Simulation summary

* Li2La4AgAuO4Se4 in I-42m: r2SCAN volume 19.4 Å³ per atom
* CuGaOS in P2_1/c: r2SCAN+rVV10 volume 16.4 Å³ per atom
* B4PAsSb2 in R3m: PBEsol volume 15.1 Å³ per atom
* Pd5Zn6 in C2/m: r2SCAN+D3(BJ) volume 14.4 Å³ per atom
* Sc3PdAl3Si2 in P-62m: r2SCAN volume 17.1 Å³ per atom
* Cu3Ag in C2/m: EAM (force field) volume 13.5 Å³ per atom
* ScGa3N4 in P-43m: PBEsol volume 12.1 Å³ per atom
* MgZrZnSn in P-1: PBEsol volume 19.1 Å³ per atom
* Ca4Pb6As6O24BrCl in P-3: PBEsol volume 15.3 Å³ per atom
* La2Y2Ge2O in I4/mmm: r2SCAN volume 24.4 Å³ per atom
* BiVO4 in C2: r2SCAN volume 15.4 Å³ per atom; vs experimental value: BiVO4 (Pbcn): volume 13.44 Å³/atom (diffraction)
* MoFeRhNi in I-4m2: PBEsol volume 12.5 Å³ per atom
* CuPt-ordered In2PAs: r2SCAN volume 27.1 Å³ per atom
* Cu6Ru6NbIr3 in P3m1: r2SCAN volume 13.4 Å³ per atom
* Sr2BaCd3Pb2Te8 in C2/m: r2SCAN volume 34.3 Å³ per atom
* Pt4Pd3 in Immm: MACE-MPA-0 (machine-learned potential) volume 15.5 Å³ per atom